Crystal; Space group; System; Theory; Remark; Result; measured
Ca2Ge; I4/mmm; K substituting for Ca, under +1.5% of biaxial strain in the (001) plane, 1 in 16; GGA-PBE; doubtful; computed widest DOS gap near the Fermi level EF 0.382 eV; -
Si6C5Ge; P31m, no. 157; -; GGA-PBEsol; -; "computed widest DOS gap near the Fermi level EF 1.413 eV; computed energy gap between occupied and unoccupied states 1.413 eV"; -
ordered InSe0.25S0.75; Pm, no. 6; N(Se) center, 1 in 4; GGA-PBEsol; doubtful: it relaxed to a cell whose proportions differ from the given one's by over 8%; "computed widest DOS gap near the Fermi level EF 0.663 eV; computed energy gap between occupied and unoccupied states 0.000 eV"; -
Ga3Al3AsP5; P1; Pb substituting for Al (site 1 of 3), 1 in 9; GGA-PBE; -; "computed widest DOS gap near the Fermi level EF 1.032 eV; computed energy gap between occupied and unoccupied states 0.020 eV"; -
ordered MoSe1.5Te0.5; P3m1, no. 156; v(Se)^{×} center (site 3 of 3), 24-atom cell; PBE0; -; "computed widest DOS gap near the Fermi level EF 1.180 eV; computed energy gap between occupied and unoccupied states 1.180 eV"; MoSe1.5Te0.5 (alloy, P63/mmc): optical gap = 1.42 eV (1 layer, photoluminescence peak)
NaLiAl2O4; C2/m, no. 12; -; HSE06@PBE; -; "computed widest DOS gap near the Fermi level EF 7.455 eV; computed energy gap between occupied and unoccupied states 7.455 eV"; -
Al2CTe; R3m, no. 160; Te(i)^{×} center, 28-atom cell; HSE06; -; "computed widest DOS gap near the Fermi level EF 0.594 eV; computed energy gap between occupied and unoccupied states 0.594 eV"; -
wurtzite zinc monoxide; -; v(Zn)^{×} center, 36-atom cell; optB88-vdW; doubtful: the moment doesn't fit the electron count, so bands are partly filled on this k-mesh; "computed widest DOS gap near the Fermi level EF 0.997 eV; computed energy gap between occupied and unoccupied states 0.000 eV"; undoped ZnO (wurtzite, P63mc): band gap = 3.37 eV
Ga2AlN3; P63mc, no. 186; v(N)^{×} center (next to 3 Al and 1 Ga), 48-atom cell; HSE06+D3(BJ); -; "computed widest DOS gap near the Fermi level EF 2.539 eV; computed energy gap between occupied and unoccupied states 0.000 eV; total spin magnetic moment of the cell 1 μ_B; maximum local spin moment 0.029 μ_B"; Ga2AlN3 (alloy, P63mc): band gap = 4.09 eV (film, photoluminescence peak)
Sn3Ge2SiN8; Pm; -; GGA-PBEsol; -; "computed widest DOS gap near the Fermi level EF 1.025 eV; computed energy gap between occupied and unoccupied states 1.025 eV"; -
In2Ga2AlAs5; Cm; neutral Al-on-In antisite (site 2 of 2), 30-atom cell; PBE0; -; "computed widest DOS gap near the Fermi level EF 1.281 eV; computed energy gap between occupied and unoccupied states 1.281 eV"; -
HfZrGe2O8; I-4; neutral Hf-on-Ge antisite (site 2 of 2), 24-atom cell; HSE06@PBE; -; "computed widest DOS gap near the Fermi level EF 6.071 eV; computed energy gap between occupied and unoccupied states 6.071 eV"; -
Cu2GaAlO4; P-3m1, no. 164; -; GGA-PBEsol; -; "computed widest DOS gap near the Fermi level EF 1.364 eV; computed energy gap between occupied and unoccupied states 1.364 eV"; CuAl0.5Ga0.5O2 (alloy, R-3m): band gap = 2.84 eV (optical absorption)
ordered AlP0.25As0.75; R3m, no. 160; Se(P) center, 1 in 4; r2SCAN0; -; "computed widest DOS gap near the Fermi level EF 1.919 eV; computed energy gap between occupied and unoccupied states 0.000 eV"; -
HfSiC2; R3m, no. 160; P(C) center (next to 1 Hf and 3 Si), 1 in 14; LDA; -; "computed widest DOS gap near the Fermi level EF 0.968 eV; computed energy gap between occupied and unoccupied states 0.000 eV"; -
Cd2ZnTe3; P3m1, no. 156; -; GGA-PBEsol; -; "computed widest DOS gap near the Fermi level EF 0.657 eV; computed energy gap between occupied and unoccupied states 0.657 eV"; -
Na4SnO3; P1, no. 1; -; HSE06@PBE; -; "computed widest DOS gap near the Fermi level EF 2.669 eV; computed energy gap between occupied and unoccupied states 2.669 eV"; -
SnPbGe2Se4; Pm, no. 6; under +2.25% of biaxial strain in the (001) plane (on the ordered crystal's own axes); optB88-vdW; -; "computed widest DOS gap near the Fermi level EF 0.736 eV; computed energy gap between occupied and unoccupied states 0.736 eV"; -
Na2LiGaAs2; Cmce, no. 64; Ge(As) center (site 1 of 2), 1 in 8; BLYP+D3; doubtful: the moment doesn't fit the electron count, so bands are partly filled on this k-mesh; "computed widest DOS gap near the Fermi level EF 0.502 eV; computed energy gap between occupied and unoccupied states 0.000 eV"; -
β-hafnium chloronitride; -; O(Cl) center, under +1.6% of biaxial strain in the (0001) plane (on the ordered crystal's own axes), 25% O; B3LYP+D3(BJ); -; "computed widest DOS gap near the Fermi level EF 1.732 eV; computed energy gap between occupied and unoccupied states 0.675 eV; total spin magnetic moment of the cell 1 μ_B; maximum local spin moment 0.380 μ_B"; undoped HfNCl (β, R-3m): band gap = 3.5 eV (indirect, approximate)
InGa3Se2S2; P3m1, no. 156; -; LDA; -; "computed widest DOS gap near the Fermi level EF 0.534 eV; computed energy gap between occupied and unoccupied states 0.534 eV"; -
NbO2; I41/a; -; PBE0@PBE; -; "computed widest DOS gap near the Fermi level EF 2.370 eV; computed energy gap between occupied and unoccupied states 1.752 eV"; NbO2 (distorted rutile, body-centred tetragonal, I41/a): band gap = 0.85 eV (film, optical absorption)
Pb2HfTiO6; Pmm2, no. 25; -; mBJ; -; "computed widest DOS gap near the Fermi level EF 3.072 eV; computed energy gap between occupied and unoccupied states 3.072 eV"; -
Zn6SeS2Te3; P31m, no. 157; -; HSE06; -; "computed widest DOS gap near the Fermi level EF 1.426 eV; computed energy gap between occupied and unoccupied states 1.426 eV"; -